Computed values

Formula	Space group	Case	experimental value	Method	Remark	Result
SnTiSe₄	P2/m, No. 10	-	-	SCAN	doubtful: it includes the strain energy of another functional's geometry	enthalpy of formation -0.73 eV atom⁻¹
BiGaFe₆	P6̄m2, No. 187	-	-	SevenNet-0 (machine-learned potential)	-	modulus of rigidity (Hill average) 24.55 GPa; Young's modulus (Voigt–Reuss–Hill average) 68.46 GPa; elastic stiffness coefficient c11 139.2 GPa; elastic stiffness coefficient c12 90.83 GPa; elastic stiffness coefficient c13 88.73 GPa; elastic stiffness coefficient c33 160.2 GPa
Ru₂AlKO₆	Imm2, No. 44	-	-	DFT (LDA)	-	cell volume per atom 10.4 Å³/atom
TlCo₂Li	P6₃/mmc, No. 194	-	-	SevenNet-l3i5 (machine-learned potential)	-	elastic stiffness coefficient c11 73.79 GPa; elastic stiffness coefficient c12 86.68 GPa; elastic stiffness coefficient c13 92.13 GPa; elastic stiffness coefficient c33 259.1 GPa; elastic stiffness coefficient c44 14.46 GPa
Al₃Ti	I4/mmm, No. 139	lattice parameters set to CuAl₃ values	-	SCAN	-	density of states N(E) averaged over approximately EF ± 0.2 eV 0.626 states/eV per atom; average Fermi velocity 3.492 10⁵ m/s
NbZrO₄	Pmmn, No. 59	-	-	DFT (LDA)	-	cell volume per atom 10.4 Å³/atom
Ge₂BiSb₃Te₈	-	2D sheet, +2.25% equibiaxial in-plane strain	-	PBE0@PBE	doubtful	valence band maximum below the vacuum level 5.20 eV
Th3P4-type Hf₃N₄	-	-	-	DFT-PBEsol	-	hole conductivity effective mass (directional harmonic mean) 0.576 m₀
GeSi₂N₄	Pm, No. 6	(100) in-plane biaxial strain of -2%	-	PBE+D3	doubtful	me* 0.57 m₀
MnP-type ZrTe	-	-0.5% uniaxial strain parallel to [100]	-	DFT-PBEsol	-	density of states N(E) averaged over approximately EF ± 0.2 eV 0.419 states/eV per atom
Al₂Ga₂SiO₈	C2/m, No. 12	(001) biaxial strain, ε∥ = +1.6%, ε⊥ = 0	-	DFT-PBEsol	-	calculated min. direct gap 2.817 eV
NaS₂	I4̄2d, No. 122	-	volume = 22.62 Å³/atom (diffraction)	RPBE+D3	-	cell volume per atom 23.0 Å³/atom